First-principles data

Experimentally, unstrained CuAl0.5Ga0.5O2 (alloy, R-3m) has a band gap of 2.84 eV (optical absorption). When trigonal Cu2GaAlO4 (P-3m1) (+1% uniaxial strain along [11-20], other dimensions held) is calculated with PBE0, the computed band gap Eg is 3.6 eV.

We ran PET-OMAD-S (machine-learned potential) on trigonal ordered W0.5Mo0.5N (P-3m1) and found that its cell volume per atom is 10 Å^3/atom.

We ran WC on HfTa2ZrSi4 (Pmm2) and found that its density of states within about 0.2 eV of the Fermi energy is 0.467 states/eV per atom.

We ran optB88-vdW on rhombohedral CdSnSSe (R3m) and found that its formation energy is -0.6 eV per atom.

Measurements on TiO2 (P42/mnm) find a band gap of 3.1 eV (rutile). We ran r2SCAN meta-GGA on rutile (TiO2) and found that its computed band gap Eg is 2.4 eV.

We ran r2SCAN meta-GGA on cubic SrPbCrNbO6 (F-43m) (-2.25% biaxial strain in the (001) plane) and found that its net magnetic moment μ is 0.3 Bohr magnetons per atom.

We ran MACE-MPA-0 (machine-learned potential) on GaAlAs2 (P3m1) and found that its formation energy is -0.4 eV per atom.

When hexagonal SbTaBi2I2 (P-6m2) is calculated with rev-vdW-DF2, the density of states within about 0.2 eV of the Fermi energy is 0.698 states/eV per atom.

When trigonal GeSi3C3Sn (P3m1) (+2.4% biaxial strain in the (11-20) plane, other dimensions held) is calculated with PET-OMat-S (machine-learned potential), the E(ε) − E(0) is 16.51 meV/atom and the avg. in-plane stress (+ = tension) is 7.237 GPa.

When antiperovskite Mn3AlN is calculated with GGA-PBEsol, the net magnetic moment μ is 0.6 Bohr magnetons per atom.

In the lab, SiC (P63mc) shows a volume of 10.34 Å³/atom (diffraction). When wurtzite SiC (started as wurtzite) is calculated with rev-vdW-DF2, the cell volume per atom is 10 Å^3/atom.

When HfPtS2Se2 (P3m1) (+2% uniaxial strain along [1-100]) is calculated with r²SCAN+D3(BJ), the unit cell dimension a is 3.698 Å, the lattice parameter c is 23.08 Å, the volumetric mass density is 7.326 g/cc, the mean nearest-neighbor separation is 2.508 Å, the smallest first-neighbour distance of sulfur is 2.425 Å and the maximum first-shell S–neighbour separation r_max is 2.549 Å.

We ran GGA-PBEsol on trigonal K2GeF6 (P-3m1) (+1.5% uniaxial strain along [0001]) and found that its ⟨ε⊥⟩ is -0.240 %.

We ran Stillinger-Weber (force field) on trigonal Cd6S3SeTe2 (P3m1) and found that its cell volume per atom is 28 Å^3/atom.

Experimentally, CdSe (P63mc) has a = 6.05 Å and a density of 5.66 g/cm³. When wurtzite CdSe (P63mc) is calculated with GGA-PBE, the unit cell dimension a is 4.387 Å, the lattice parameter c is 7.160 Å, the volumetric mass density is 5.325 g/cc, the mean nearest-neighbor separation is 2.685 Å, the smallest first-neighbour distance of cadmium is 2.685 Å and the maximum first-shell Cd–neighbour separation r_max is 2.691 Å.

Measurements on LiLa2TaO6 (P21/c) find a = 5.621, b = 5.776 Å (powder X-ray diffraction, on the paper's own axes). We ran GGA-PBEsol on monoclinic LiLa2TaO6 (P21/c) and found that its unit cell dimension a is 5.584 Å, its b-axis lattice constant is 5.759 Å, its lattice parameter c is 9.645 Å, its volumetric mass density is 7.339 g/cc, its mean nearest-neighbor separation is 2.079 Å and its lattice parameter β (conventional cell) is 125.0 deg.

When RuS2 (Pnnm) is calculated with PET-OMat-S (machine-learned potential), the wavenumber of the lowest-lying optical phonon at the Brillouin zone centre (negative if imaginary) is 152.9 1/cm.

When monoclinic Ti4Nb4C5 (Cm) is calculated with GGA-PBEsol, the density of states within about 0.4 eV of the Fermi energy is 0.472 states/eV per atom.

We ran MACE-MPA-0 (machine-learned potential) on YScLa2O6 (P21/c) and found that its formation energy is -3.7 eV per atom.

When tetragonal ordered Hf0.5Ti0.5N (P4/mmm) (+1% biaxial strain in the (100) plane) is calculated with PET-OMat-S (machine-learned potential), the E(ε) − E(0) is 3.282 meV/atom and the avg. in-plane stress (+ = tension) is 4.834 GPa.

We ran GGA-PBE on trigonal Rb3Cl2Br (P-3m1) and found that its reciprocal of the direction-averaged inverse hole effective mass is 1.553 m_e, its isotropic shear modulus μ (Hill approximation) is 7.31 GPa, its polycrystalline Young's modulus (Hill) is 18.94 GPa, its second-order elastic constant C11 is 25.48 GPa and its second-order elastic constant C12 is 9.31 GPa.

When rhombohedral ordered In0.5Ga0.5O (R3m) is calculated with PBE+D3(BJ), the cell volume per atom is 15 Å^3/atom.

We ran GGA-PBEsol on monoclinic PbPdCo2O4 (P2/m) (-1.5% uniaxial strain along [010]) and found that its density of states within about 0.2 eV of the Fermi energy is 0.309 states/eV per atom, its E(ε) − E(0) is 2.311 meV/atom and its tension-positive uniaxial stress is -4.188 GPa.

As measured, TlInS2 (layered, C2/c) has a smallest direct gap of 2.58 eV (10 K, absorption and reflection spectroscopy). We ran WC on TlSe-type TlInS2 and found that its computed minimum vertical band gap is 0.574 eV.